First-principles data

FePbSn [Ima2, #46], spins ferromagnetic; HSE; volume 22.0 Å³ per atom
Hg2Cd3O5 [R3m]; r²SCAN; volume 17.1 Å³ per atom
Hf3MnSc3SeTe [P-6, #174], no spin; GGA-PBEsol; volume 19.6 Å³ per atom
Ti3Fe4Ga [P4/mmm], +4.5% biaxial strain in the (001) plane; WC; volume 13.1 Å³ per atom
LiSbO3 (lithium antimonate) [R-3c, #167]; HSE; volume 10.3 Å³ per atom; vs experiment: LiSbO3 (Pnna): volume 10.78 Å³/atom (diffraction)
CSiTiV [P-3m1, #164]; r²SCAN+rVV10; volume 11.9 Å³ per atom
IrAsTe [Pca21]; r²SCAN; volume 19.9 Å³ per atom
GaMnNbRu [F-43m, #216], -3% biaxial strain in the (001) plane; r²SCAN+rVV10; volume 13.7 Å³ per atom
Al6Cr6Mn [Immm, #71]; GGA-PBEsol; volume 13.7 Å³ per atom
InSb (indium antimonide) [Cmcm, #63], -0.5% biaxial strain in the (010) plane; PET-MAD-S 1.6 (machine-learned potential); volume 28.3 Å³ per atom; vs experiment: unstrained InSb (F-43m): volume 33.85 Å³/atom (diffraction)
CdCl6CsIn [P312, #149]; GGA-PBEsol; volume 33.1 Å³ per atom
BiCa2O6Sc [Fm-3m, #225]; MS-PBEl; volume 14.0 Å³ per atom